Simulation summary

formula  space group  system  method  remark  result  experiment
hexagonal intermetallic BaAlGa  No. 187  -  r²SCAN  -  θ_D from elastic constants 270.7 K  -
monoclinic barium strontium cadmium arsenide BaSrCd₄As₄  No. 12  -  PET-OMAD-S (machine-learned potential)  -  Hill-averaged shear modulus G_H 27.44 GPa; modulus of elasticity (Hill average) 69.42 GPa; highest zone-center phonon frequency of the computed cell 177.2 cm^-1; mixing energy relative to BaCd₂As₂ and SrCd₂As₂ in the P3̄m1 structure 4.037 meV per atom; Voigt-Reuss-Hill Poisson ratio ν_VRH 0.265; longitudinal acoustic velocity (polycrystalline average) 3.710 km s⁻¹  -
tetragonal rutile stannic oxide  -  -  PBEsol  -  Hill-averaged shear modulus G_H 87.15 GPa; modulus of elasticity (Hill average) 226.8 GPa; second-order elastic constant C11 228.0 GPa; second-order elastic constant C12 161.5 GPa; second-order elastic constant C13 142.6 GPa; second-order elastic constant C33 402.1 GPa  shear modulus 101.7 GPa, Young's modulus 263 GPa (298 K), C11 261.7 GPa (cassiterite (rutile structure), 298 K), C12 177 GPa (single crystal, ultrasonic pulse superposition), C13 155.5 GPa (single crystal), C33 449.6 GPa (cassiterite (rutile structure), 298 K)
cubic NiI (nickel monoiodide)  No. 225  -  SevenNet-0 (machine-learned potential)  -  cell volume per atom 19.6 Å3/atom  -
tetragonal Ge₂Si  No. 141  +3% biaxial strain in the (001) plane, other dimensions held  PET-OMAD-S (machine-learned potential)  -  E_strained − E_unstrained 18.84 meV per atom; direction-averaged in-plane stress σ_ip (positive for tension) 4.342 GPa  -
tetragonal In₂AlNAs₂  No. 119  -  PET-OMAD-S (machine-learned potential)  -  min. optical phonon freq. at Γ (imag. as negative) 62.80 cm^-1  -
cubic Li₃Sb (lithium antimonide)  No. 225  +1.8% shear strain between [001] and [110]  PBEsol+D3  -  hole effective mass m_h* harmonically averaged over directions 0.258 m₀  -
TiSi2C3  P3m1  -0.75% biaxial strain in the (0001) plane  PBEsol  -  calculated minimum direct band gap 1.202 eV  -
trigonal potassium palladium carbide K₂PdC₂  No. 164  +1.5% uniaxial strain along [0001], other dimensions held  PBE  -  average electron effective mass 0.39 m₀  -
β-AlNi  -  -  MS2  -  cell volume per atom 11.7 Å3/atom  volume 11.96 Å³/atom (diffraction)
C54 TiSi2  Fddd  +1.5% uniaxial strain along [010]  MACE-MPA-0 (machine-learned potential)  -  cell volume per atom 14.2 Å3/atom  unstrained TiSi2 (Fddd): volume 14.14 Å³/atom (diffraction)
orthorhombic ordered Sn₀.₇₅Si₀.₂₅O₂  No. 71  -  rigid-ion Morse (force field)  -  transverse acoustic velocity v_T in polycrystalline form 4.227 km s⁻¹; θ_D from elastic constants 629.7 K  -
B2 TiRu  Pm-3m  -  AM05  -  density of states N(E) averaged over approximately E_F ± 0.2 eV 0.253 states/eV per atom; average Fermi velocity 7.389 10⁵ m/s; Hill-averaged shear modulus G_H 119.1 GPa; modulus of elasticity (Hill average) 305.5 GPa; second-order elastic constant C11 453.0 GPa; second-order elastic constant C12 124.3 GPa  -
hexagonal potassium tin phosphide KSnP  No. 194  -  r²SCAN  -  calculated density 3.307 g cm⁻³; average nearest-neighbour interatomic distance 3.014 Å; a 4.630 Å; lattice parameter c 10.21 Å; average nearest-neighbor distance at the 3-coordinate Sn site 2.673 Å  -
GaAlSb2  P-4m2  -  PBEsol  -  cell volume per atom 29.0 Å3/atom  -
hcp Re  P63/mmc  at 5 GPa  rev-vdW-DF2  doubtful  average Fermi velocity 5.127 10⁵ m/s  -
cubic cadmium telluride  No. 216  +2.25% biaxial strain in the (111) plane, other dimensions held  PET-OMat-S+D3(BJ) (machine-learned potential)  -  E_strained − E_unstrained 9.476 meV per atom; direction-averaged in-plane stress σ_ip (positive for tension) 1.864 GPa  -
orthorhombic tantalum vanadium carbide Ta₃VC₄  No. 65  on the lattice of Ta3NbC4  r²SCAN  -  density of states N(E) averaged over approximately E_F ± 0.2 eV 0.382 states/eV per atom  -
wurtzite boron nitride  -  -  PBE  -  calculated E_gap 5.22 eV  BN (hexagonal, P63/mmc): band gap 5.96 eV (quasi-direct)
Au  Im-3m  -  LDA  -  cell volume per atom 16.6 Å3/atom  Au (Fm-3m): volume 16.96 Å³/atom (diffraction)
Ta2WN3  P-62m  -  r²SCAN  -  min. optical phonon freq. at Γ (imag. as negative) 151.4 cm^-1  -
rhombohedral ordered GaP₀.₅As₀.₅  No. 166  on the lattice of Al2PAs  PBEsol  -  resistivity ρ at 300 K 19.4 μΩ cm  -
rhombohedral barium mercury oxide BaHgO₂  No. 166  -  PBEsol  -  K_0 52 GPa  -
cubic Na₂MoO₄ (sodium molybdate)  No. 227  -  HSE06@PBE  -  calculated minimum direct band gap 6.332 eV  optical gap 4.57 eV (absorption edge from [F(R)hv]^2 plot, UV-Vis diffuse reflectance)